Computed values

Calculations on alpha′-CoFe with PBEsol yield an average volume per atom of 11.0 Å³ per atom. As measured, it has a volume of 11.66 Å³/atom (diffraction).
Calculations on the (11$\bar{2}$0) face of TaNbC in P3m1 (6.3 Å thick film) with PBE yield an electron work function of 3.49 eV.
With rev-vdW-DF2, we obtain for the (101) face of alpha-diplatinum silicide (9.8 Å thick film) a D(E) averaged from about 0.2 eV below to about 0.2 eV above E$_{F}$ of 0.296 states/eV per atom.
With GLLB-SC, we obtain for a sheet of W2SSe3 in P2/m (1 layer) an electron band mass of 0.40 m₀.
With r2SCAN, we obtain for the neutral point defect In$_{Sb}$ in InAlSbBi in R3m (28-atom cell, μ$_{i}$ = μ$_{i}$(pure element)) (remark: doubtful: it includes the strain energy of another functional's geometry) a formation energy of 1.74 eV.
Calculations on the (100) face of zirconium dioxide (ZrO$_{2}$) in Pca2$_{1}$ (10.5 Å thick film) with RPBE yield a CBM depth below vacuum of 3.47 eV. In experiments on ZrO2 (phase not stated), the electron affinity is 2.5 eV.
With PBEsol, we obtain for the (100) face of Ti$_{4}$CN in Cmmm (7.1 Å thick film) (remark: doubtful: it includes the strain energy of another functional's geometry) an E$_{surf}$ of 2.96 J m-2.
With r2SCAN+D3(BJ), we obtain for the neutral point defect V$_{Sn}$ in lead metastannate (PbSnO$_{3}$) in Cmcm (30-atom cell, μ$_{i}$ = μ$_{i}$(pure element)) a formation energy of 8.06 eV.
Calculations on the (010) surface of InSn in C2/m (5.7 Å film) with AM05 yield an electron work function of 3.94 eV.
Calculations on V$_{4}$Fe$_{4}$Bi$_{3}$As in P$\bar{4}$3m with r2SCAN yield a formation energy of 0.20 eV/atom.
Calculations on the (11$\bar{2}$0) face of CdSiNSb in P3m1 (5.9 Å thick film) with LDA (remark: doubtful: it includes the strain energy of another functional's geometry) yield an E$_{surf}$ of 0.57 J m-2.
Calculations on the (001) face of titanium nitride (TiN) (14.9 Å thick film) with rev-vdW-DF2 yield an electron work function of 3.18 eV. Experimentally, TiN (Fm-3m) has a work function of 4.7 eV.
Calculations on CdIn2Se4 in P-42m with PBE (remark: doubtful) yield an ε$_{s}$ of 11.7.
With PET-OMAD-S (machine-learned potential), we obtain for the (100) face of YAlGe in Cmcm (4.1 Å thick film) an E$_{surf}$ of 1.27 J m-2.
Calculations on BaSrTiSnO$_{6}$ in F$\bar{4}$3m with PBEsol yield a crystal density of 6.248 g cm⁻³, a mean NN distance of 2.147 Å, an a of 8.032 Å, a Ba–neighbour distance averaged over the 12 closest atoms of 2.840 Å and a Sr–neighbour distance averaged over the 12 closest atoms of 2.840 Å.
Calculations on RuRhCo$_{2}$ in P4/mmm with MACE-MPA-0 (machine-learned potential) yield a formation energy of 0.13 eV/atom.